Simulation summary

orthorhombic MnRu5Ir6 (Cmmm, orthorhombic) was studied in DFT (r2SCAN), where its bulk resistivity times mean free path along the axis where the product is largest equals 12.4 ×10⁻¹⁶ Ω m².
tetragonal CaNi4Cu8 (I4/mmm, tetragonal) was studied in DFT (r2SCAN), where its principal EFG component Vzz at the Ca site equals 0.83 ×10²¹ V/m², its EFG asymmetry parameter η at the Ca site equals 0.00, its Ca quadrupolar coupling constant CQ (absolute value) equals 0.816 MHz, its highest Ca NQR frequency equals 0.175 MHz, its principal EFG component Vzz at the Ni site equals 1.54 ×10²¹ V/m² and its EFG asymmetry parameter η at the Ni site equals 0.57.
Within DFT (r2SCAN), Pr2PtO4 (Cmce) (remark: 4f levels left out) is found to have a formation energy relative to the convex hull of 11 meV per atom, a ρ of 8.57 g/cm³ and a ΔHf (incl. SOC) of -2.706 eV atom⁻¹.
Within DFT (r2SCAN), Hf2ZrCo3 (P4/mmm) is found to have a shortest Hf–Co bond length of 2.74 Å and a shortest Zr–Co bond length of 2.78 Å.
Within r2SCAN+U, RbFeF4 (Pbcm) is found to have an average volume per atom of 15.3 Å3/atom. Experimentally, it has a volume of 15.30 Å³/atom (diffraction).
rhombohedral YTiN2 (R-3m, rhombohedral) was studied in DFT (r2SCAN), where its 11 component of the elastic stiffness tensor in Voigt notation equals 401 GPa, its 12 component of the elastic stiffness tensor in Voigt notation equals 115 GPa, its 13 component of the elastic stiffness tensor in Voigt notation equals 127 GPa, its 33 component of the elastic stiffness tensor in Voigt notation equals 458 GPa, its 44 component of the elastic stiffness tensor in Voigt notation equals 171 GPa and its 14 component of the elastic stiffness tensor in Voigt notation equals 0.2 GPa.
Within DFT (r2SCAN), LaNiAu (C2/m) is found to have a real permittivity ε′ at 633 nm of -2.1 and an Im(ε) at 633 nm of 19.
Within r2SCAN+rVV10, monoclinic C4H8Cl4N3O2P3 (Cc, monoclinic) is found to have a ⟨V_Bader⟩(C) of 8.1 Å^3, a ⟨V_Bader⟩(H) of 6.6 Å^3, a ⟨V_Bader⟩(P) of 4.2 Å^3, a ⟨V_Bader⟩(O) of 15.1 Å^3, a ⟨V_Bader⟩(N) of 19.4 Å^3 and a ⟨V_Bader⟩(Cl) of 31.5 Å^3.
monoclinic SrRhSi2 (P21/m, monoclinic) was studied in DFT (r2SCAN), where its L* equals 73, its CIE 1976 a* coordinate equals 2, its CIELAB b* equals 4 and its CIELAB chroma C* equals 4.
Within DFT (r2SCAN), tetragonal YB4 (P4/mbm, tetragonal) is found to have a wavelength at the reflectance minimum of 530 nm and a R at the reflectance dip of 29 %.
Within DFT (r2SCAN), NaGdCu2F8 (I422) is found to have a shortest Cu–F bond length of 1.89 Å, a shortest Gd–F bond length of 2.31 Å and a shortest Na–F bond length of 2.40 Å.
orthorhombic Ti2O3 (Immm, orthorhombic) was studied in hybrid DFT (HSE06), where its max. abs. magnetic moment per Ti atom (within atomic spheres) equals 0.64 μB.
orthorhombic ZrTaC (Pmmn, orthorhombic) was studied in DFT (r2SCAN), where its bulk resistivity times mean free path along the axis where the product is largest equals 37.1 ×10⁻¹⁶ Ω m².
rhombohedral Sr3Zn2Al7 (R-3m, rhombohedral) was studied in DFT (r2SCAN), where its electron occupation of the 3d subshell per zinc atom equals 9.9, its occupied Zn 3d band centre relative to EF equals -7.86 eV, its electron occupation of the 3p subshell per aluminum atom equals 2.6 and its occupied Al 3p band centre relative to EF equals -2.85 eV.
KZr2Te6 (Amm2) was studied in r2SCAN+rVV10, where its wavelength at the reflectance minimum equals 520 nm and its R at the reflectance dip equals 31 %.
monoclinic CoPtTe4 (P2/m, monoclinic) was studied in r2SCAN+rVV10, where its average partial charge on cobalt by Bader partitioning equals 0.14 e, its average partial charge on platinum by Bader partitioning equals -0.47 e and its average partial charge on tellurium by Bader partitioning equals 0.08 e.